Simulation summary

GGA-PBE run on Ga₃Al₂N₂As₃ in No. 160, -0.75% uniaxial strain along [0001] finished: ⟨ε⊥⟩ = 0.193 %
LAK run on HgMg₄Te₅ in No. 82 (remark: doubtful: it includes the strain energy of another functional's geometry) finished: E_f = -0.8 eV atom⁻¹
SevenNet-l3i5 (machine-learned potential) run on TaPO in No. 12 finished: Hill shear modulus = 29.24 GPa, VRH-averaged elastic modulus E = 80.58 GPa
MACE-MPA-0+D3(BJ) (machine-learned potential) run on In8GeSiO16 in P-1, at 6 GPa finished: mean atomic volume = 12 Å³ per atom
rSCAN run on ZnAl₂O₄ spinel, -1.2% biaxial strain in the (001) plane (remark: doubtful) finished: harmonic mean of the directional hole effective masses = 0.949 mₑ
GGA-PBE run on Ca₃SiGe₅ in No. 146, -2.4% biaxial strain in the (0001) plane finished: lattice parameter along the a axis = 6.816 Å, c-axis lattice parameter = 15.27 Å, volumetric mass density = 4.146 g/cc, average nearest-neighbor distance ⟨dNN⟩ = 2.662 Å, distance from germanium to the closest atom in its first coordination shell = 2.451 Å, d_max from Ge to its first coordination shell = 2.527 Å
revTPSS run on PdCo in No. 166 (remark: not the ground state) finished: density of states within about 0.4 eV of the Fermi energy = 1.464 states/eV per atom, highest spin magnetic moment among all atomic sites = 1.908 Bohr magnetons [observed: PdCo (alloy, Fm-3m): ordered moment = 2 μB (for Co, neutron diffuse scattering)]
PET-MAD-S 1.6 (machine-learned potential) run on Cd₂LiGe in No. 216, at 3 GPa finished: mean atomic volume = 18 Å³ per atom
HSE06@PBE run on CdZnS2 in P3m1, +4.5% biaxial strain in the (0001) plane finished: computed minimum direct energy gap = 2.122 eV
vdW-DF run on Rh₂S₃ in No. 167 (remark: without LO-TO splitting) finished: highest optical phonon frequency at Γ = 389 cm-1
PBE+D3(BJ) run on Sr₃PBi in No. 187 finished: mean atomic volume = 42 Å³ per atom
GGA-PBEsol run on MgZnO2 in R-3m, +2.4% biaxial strain in the (0001) plane, other dimensions held finished: static dielectric constant = 21
PET-OMat-S (machine-learned potential) run on Ga₄As₃ in No. 166 finished: mean atomic volume = 20 Å³ per atom
PET-OMAD-S (machine-learned potential) run on rutile TiO₂, -1% uniaxial strain along [001] finished: E_strained − E_unstrained = 1.223 meV per atom, tension-positive uniaxial stress = -3.732 GPa
r²SCAN run on InBN2 in Cm finished: computed Eg = 0.3 eV
HSE run on WMoO₄ in No. 187 finished: computed minimum direct energy gap = 2.086 eV